Task: estimate the r2SCAN result for oxygen on the fluorine site (OF) in K3H2F [Immm] (1-in-5 replacement).
Answer: calculated width of the largest electronic gap close to E_F 3.467 eV and calculated electronic gap between occupied and empty levels 0.706 eV

Measurements on HZn2BO4 (P21) find a band gap of 5.33 eV (powder, 295 K, diffuse reflectance).
Q: What does HSE06 give for HZn2BO4 [P2_1]?
A: The calculated width of the largest electronic gap close to E_F is 4.878 eV and the calculated electronic gap between occupied and empty levels is 4.878 eV.

As measured, undoped GaSe (P63/mmc) has a band gap of 2.0 eV.
Task: estimate the HSE06+D3(BJ) result for sodium on the selenium site (NaSe) in β-gallium selenide [P6_3/mmc] (1-in-16 replacement) (remark: doubtful).
Answer: calculated width of the largest electronic gap close to E_F 0.540 eV, net spin magnetisation per cell 0.500 μB and largest on-site spin moment 0.051 μB

Q: What does M05 give for strontium on the rubidium site (SrRb) in Rb2MnBr4 [I4/mmm] (1-in-8 replacement)?
A: The calculated width of the largest electronic gap close to E_F is 4.019 eV, the net spin magnetisation per cell is 1 μB and the largest on-site spin moment is 4.834 μB.

Q: What does HSE06 give for Na2AgP [Cmcm]?
A: The calculated width of the largest electronic gap close to E_F is 1.279 eV and the calculated electronic gap between occupied and empty levels is 1.279 eV.

Q: What does PBEsol give for a neutral tellurium vacancy (VTe) in CsAuTeSe2 [C2/c] (30 atoms/cell)?
A: The calculated width of the largest electronic gap close to E_F is 0.737 eV and the calculated electronic gap between occupied and empty levels is 0.737 eV.

Q: What does DD-r²SCANH give for CaWO4 [I41/a]?
A: The calculated width of the largest electronic gap close to E_F is 6.994 eV and the calculated electronic gap between occupied and empty levels is 6.994 eV.

As measured, undoped ZnS (phase not stated) has a band gap of 3.6 eV (300 K).
Task: estimate the r²SCAN+rVV10 result for Ge substituting for Zn (site 2 of 8) in ZnS [P3m1] (12.5% Ge) (remark: doubtful: the cells may differ in a second way, such as a distortion that only some of them made, so their differences needn't come from the stated change).
Answer: calculated width of the largest electronic gap close to E_F 1.825 eV and calculated electronic gap between occupied and empty levels 1.825 eV

Task: estimate the mBJ result for CdZnGeSe4 [I-4].
Answer: calculated width of the largest electronic gap close to E_F 1.853 eV and calculated electronic gap between occupied and empty levels 1.853 eV

Q: What does HISS give for chromium on the vanadium site (Cr(V)) in TiVO4 [Pca2_1] (doped with 25% chromium) (remark: doubtful: the cells may differ in a second way, such as a distortion that only some of them made, so their differences needn't come from the stated change)?
A: The calculated width of the largest electronic gap close to E_F is 3.241 eV and the calculated electronic gap between occupied and empty levels is 3.241 eV.

Experiment gives undoped CuSiO3 (dehydrated dioptase, R-3) a band gap of 3.52 eV (powder, 300 K, UV-VIS reflectance).
Q: What does HSE06 give for molybdenum on the copper site (MoCu) in copper metasilicate (CuSiO3) [Pmma] (1-in-6 replacement) (remark: not the ground state; doubtful)?
A: The calculated width of the largest electronic gap close to E_F is 1.686 eV.

Q: What does HSE06 give for a neutral H interstitial in MnB2SnO6 [R-3] (40-atom cell) (remark: doubtful)?
A: The calculated width of the largest electronic gap close to E_F is 1.333 eV.

Experiment gives undoped ZnTe (F-43m) a band gap of 2.26 eV.
Q: What does r²SCAN+rVV10 give for Sc substituting for Zn in ZnTe [F-43m] (1 in 16) (remark: doubtful: the moment doesn't fit the electron count, so bands are partly filled on this k-mesh)?
A: The calculated width of the largest electronic gap close to E_F is 1.805 eV and the calculated electronic gap between occupied and empty levels is 0.000 eV.

Q: What does r2SCAN give for neutral interstitial hydrogen (H(i)) in Cd6HgTe7 [P1] (28 atoms/cell)?
A: The calculated width of the largest electronic gap close to E_F is 0.790 eV and the calculated electronic gap between occupied and empty levels is 0.000 eV.

Q: What does HSE06 give for Si substituting for As in KZnAs [P-6m2] (1 in 12)?
A: The calculated width of the largest electronic gap close to E_F is 0.988 eV and the calculated electronic gap between occupied and empty levels is 0.000 eV.

In the lab, undoped PbO (tetragonal alpha-PbO, P4/nmm) shows a band gap of 1.9 eV (optical measurement).
Q: What does evGW@r²SCAN give for chromium on the lead site (CrPb) in α-lead(II) oxide [P4/nmm] (1-in-16 replacement)?
A: The calculated width of the largest electronic gap close to E_F is 0.725 eV and the calculated electronic gap between occupied and empty levels is 0.725 eV.

Task: estimate the HSE06 result for Ge substituting for P in NaScP2S6 [Fdd2] (25% Ge) (remark: doubtful: a missing or small moment may come from starting with too little spin, or none).
Answer: calculated width of the largest electronic gap close to E_F 3.107 eV, calculated electronic gap between occupied and empty levels 0.000 eV, net spin magnetisation per cell 0.000 μB and largest on-site spin moment 0.000 μB

Task: estimate the PBEsol+U result for copper on the silicon site (CuSi) in thortveitite (scandium disilicate) [C2/m] (doped with 16.7% copper).
Answer: calculated width of the largest electronic gap close to E_F 2.941 eV and calculated electronic gap between occupied and empty levels 0.357 eV

Experiment gives Cu2ZnGeS4 (I-42m) a band gap of 2.25 eV (stannite, 300 K, direct).
Task: estimate the WC result for stannite-type copper zinc germanium sulfide.
Answer: calculated width of the largest electronic gap close to E_F 0.593 eV and calculated electronic gap between occupied and empty levels 0.593 eV

In experiments on undoped CaSnO3 (R-3), the band gap is 4.4 eV (powder, optical absorption).
Q: What does GW (G₀W₀@HSE06) give for phosphorus on the oxygen site (PO) in calcium stannate (CaSnO3) [R-3] (1-in-24 replacement)?
A: The calculated width of the largest electronic gap close to E_F is 2.636 eV and the calculated electronic gap between occupied and empty levels is 2.636 eV.

Task: estimate the PBEsol result for a neutral Te vacancy (site 3 of 4) in Pb7Se3Te4 [P1] (42-atom cell) (remark: doubtful: it relaxed to a cell whose proportions differ from the given one's by over 8%).
Answer: calculated width of the largest electronic gap close to E_F 0.401 eV and calculated electronic gap between occupied and empty levels 0.401 eV

Task: estimate the SCAN+rVV10 result for platinum on the lithium site (PtLi) in trirutile-type lithium hexafluorogermanate (1-in-8 replacement).
Answer: calculated width of the largest electronic gap close to E_F 0.700 eV and calculated electronic gap between occupied and empty levels 0.700 eV

Measurements on undoped CuGaSe2 (chalcopyrite, I-42d) find a band gap of 1.63 eV (298 K).
Q: What does HSE06 give for Tl substituting for Ga in chalcopyrite CuGaSe2 [I-42d] (10% Tl)?
A: The calculated width of the largest electronic gap close to E_F is 1.191 eV and the calculated electronic gap between occupied and empty levels is 1.191 eV.

Q: What does r²SCAN0 give for aluminum on the gallium site (AlGa) in Sr3Ga3Ge2NbO14 [P321] (1-in-6 replacement)?
A: The calculated width of the largest electronic gap close to E_F is 6.386 eV and the calculated electronic gap between occupied and empty levels is 6.386 eV.